DFT results

With r²SCAN, we obtain for CaLaNi<sub>2</sub>Si<sub>4</sub> (Amm2) (+3% biaxial strain parallel to (100)) (remark: without LO-TO splitting) a highest Γ-point phonon frequency of 381 cm⁻¹. Calculations on CsRbNa<sub>2</sub>S<sub>2</sub> (P4mm) with r2SCAN+D4 yield a mean atomic volume of 28.9 Å³/atom. Calculations on ScSb3Se3Te3 (Pm) with rVV10 yield an effective mass of electrons of 0.25 m_0. With GGA-PBEsol, we obtain for Zr<sub>2</sub>Ta<sub>2</sub>CN (P2/m) a lowest q = 0 optical phonon frequency ν<sub>opt</sub> (minus sign if imaginary) of 94.35 cm⁻¹, an EPC constant λ of 0.504 and an electron mean free path at room temperature of 4.007 nm. With LDA (VWN), we obtain for Ir2Rh2Cu (Cm) a DOS within ~0.4 eV of E<sub>F</sub> of 1.079 states/eV per atom. With GGA-PBEsol, we obtain for Na<sub>2</sub>HgSiS<sub>3</sub>Se (Cm) an E<sub>form</sub> of -0.76 eV per atom. With B3LYP, we obtain for BaCaSn<sub>3</sub>O<sub>8</sub> (Cm) a calculated E<sub>g</sub> (direct) of 4.596 eV. Calculations on HfNi3Zn4 (I4/mmm) with PBEsol+SOC yield a DOS within ~0.2 eV of E<sub>F</sub> of 0.482 states/eV per atom. With r²SCAN, we obtain for BiGaO<sub>3</sub> (Cm) (-1% biaxial strain parallel to (001)) a mean atomic volume of 12.9 Å³/atom. With GGA-PBEsol, we obtain for ZrSe<sub>2</sub> (P2<sub>1</sub>/m) (remark: without LO-TO splitting) a highest Γ-point phonon frequency of 238 cm⁻¹. With HISS, we obtain for TiRh<sub>2</sub>Ge (I4/mmm) a DOS within ~0.4 eV of E<sub>F</sub> of 0.133 states/eV per atom and an ω<sub>max</sub>(Γ) of the simulation cell of 332.8 cm⁻¹. Calculations on Cs<sub>2</sub>KNaOI<sub>2</sub> (Immm) (+1.2% biaxial strain parallel to (001)) with r²SCAN (remark: without LO-TO splitting) yield a highest Γ-point phonon frequency of 278 cm⁻¹. With SCAN+rVV10, we obtain for BeSe (P-3m1) a mean atomic volume of 18.5 Å³/atom. With r²SCAN, we obtain for Ta<sub>6</sub>Ge<sub>2</sub>P (P-62m) a mean atomic volume of 16.3 Å³/atom. With AM05, we obtain for Ti2Al3Ag3 (Pm) (remark: doubtful: the cells may differ in a second way, such as a distortion that only some of them made, so their differences needn't come from the stated change) an E<sub>form</sub> of -0.19 eV per atom. Calculations on InGa<sub>2</sub>AlAs<sub>4</sub> (R3m) (cell parameters taken from InGa<sub>2</sub>AlP<sub>4</sub>) with r²SCAN yield an average distance from each atom to its closest neighbor of 2.386 Å and an average nearest-neighbor distance at the 4-coordinate As site of 2.416 Å. With PET-OMAD-S (machine-learned potential), we obtain for Ag<sub>2</sub>ZnCl<sub>4</sub> (I-4) a mean atomic volume of 24.9 Å³/atom. Calculations on BaSr2Sb2 (P-3m1) with GGA-PBEsol yield an elastic tensor component C<sub>13</sub> of 23.89 GPa, an elastic tensor component C<sub>33</sub> of 27.25 GPa, an elastic tensor component C<sub>44</sub> of 20.91 GPa, a ν (Hill average) of 0.284, a polycrystalline longitudinal sound velocity of 3.215 km/s and a v<sub>t</sub> (polycrystal) of 1.766 km/s. Calculations on Ca<sub>2</sub>CuIn (P4/mmm) with r2SCAN-L yield a mean atomic volume of 25.1 Å³/atom. Calculations on SnSi<sub>7</sub>C<sub>8</sub> (R3m) with HSE yield a calculated E<sub>g</sub> (direct) of 3.215 eV and a m<sub>h</sub>* (harmonic average over directions) of 0.580 m_0. With HSE, we obtain for Na<sub>2</sub>H<sub>2</sub>S (C2/c) a calculated electronic band gap of 4.74 eV. With GGA-PBEsol, we obtain for AgNi<sub>2</sub>VS<sub>4</sub> (P-42m) a total magnetic moment per atom of 0.20 Bohr magnetons per atom. With r²SCAN, we obtain for B<sub>2</sub>NP (P3m1) (+1% biaxial strain parallel to (10-10)) a calculated electronic band gap of 0.63 eV. Calculations on HfAuCl6 (P-1) with LDA (remark: without LO-TO splitting) yield a highest Γ-point phonon frequency of 357 cm⁻¹. Calculations on TiIrPtAu (Pmmm) with GGA-PBEsol yield a lowest q = 0 optical phonon frequency ν<sub>opt</sub> (minus sign if imaginary) of 94.18 cm⁻¹. Calculations on YZrNb2Ge2 (P4mm) with GGA-PBEsol (remark: without LO-TO splitting) yield a highest Γ-point phonon frequency of 271 cm⁻¹. Calculations on Ti<sub>2</sub>V<sub>2</sub>Ir (I4/mmm) with WC yield a DOS within ~0.2 eV of E<sub>F</sub> of 1.013 states/eV per atom. Calculations on FeRh<sub>2</sub>In (P4/mmm) with SevenNet-l3i5 (machine-learned potential) (remark: doubtful: it relaxed to a cell whose proportions differ from the given one's by over 8%) yield a mean atomic volume of 15.5 Å³/atom. Calculations on Ba6GeO8 (Fm-3m) with PET-OMat-S+D3(BJ) (machine-learned potential) yield a mean atomic volume of 20.6 Å³/atom. Calculations on MoSi2-type Ti<sub>2</sub>Pd (I4/mmm) with r²SCAN yield a mean atomic volume of 15.9 Å³/atom. As measured, Ti2Pd (I4/mmm) has a volume of 16.00 Å³/atom (diffraction). Calculations on SrPdSi (P6<sub>3</sub>/mmc) with GGA-PBEsol yield a DOS within ~0.2 eV of E<sub>F</sub> of 0.920 states/eV per atom, a polarization-averaged intraband plasma energy of 5.242 eV, a free-carrier plasma energy in the ab plane of 6.266 eV, a Drude plasma energy ħω_p along the c axis of 1.977 eV, a bulk resistivity × MFP, directional mean of 10.22 10⁻¹⁶ Ω m² and a basal-plane ρλ of 7.367 10⁻¹⁶ Ω m². With r²SCAN, we obtain for Ba2SeH2 (P-3m1) (at 8 GPa) a volume change of -16.21 %.